wurtzite HgTe (space group P63mc) by DFT (LDA) => mass density 8.100 g/cm3, mean nearest-neighbour distance 2.794 Å, unit-cell edge length a 4.557 Å, cell length c 7.482 Å, average distance from the Hg site to its 4 nearest neighbors 2.796 Å [observed: HgTe (F-43m): density 8.079 g/cm³ (single crystal, 290 K)]
double perovskite MgO₆Pb₂Te (space group Fm-3m, #225), (001)-plane biaxial strain: +1.5% by mBJ+SOC => electron band mass 0.42 m₀
2H-copper indium oxide (space group P6₃/mmc, #194), uniaxial [0001] strain of +3%, laterally clamped by AM05 => strain energy per atom 10.48 meV/atom
BrINbO, free-standing 2D crystal by HSE06@PBE => ionization potential 5.60 eV
pseudobrookite magnesium dititanate by GFN1-xTB (tight binding) => average volume per atom 9.9 Å^3/atom [observed: volume 11.37 Å³/atom (diffraction)]
CoPt3GeSi3 (space group Pm), +2% biaxial strain in the (010) plane, other dimensions held by DFT (PBE) => mean nearest-neighbour distance 2.406 Å, shortest bond length from Ge to its first coordination sphere 2.402 Å, longest Ge bond length in the first coordination shell 2.820 Å
Li4In2SbAs (space group P4/mmm) by DFT (PBE) (remark: doubtful: it includes the strain energy of another functional's geometry) => formation enthalpy -0.34 eV atom⁻¹
Ba2SrMn3O9 (space group P63/mmc) by PBE+U => average volume per atom 12.5 Å^3/atom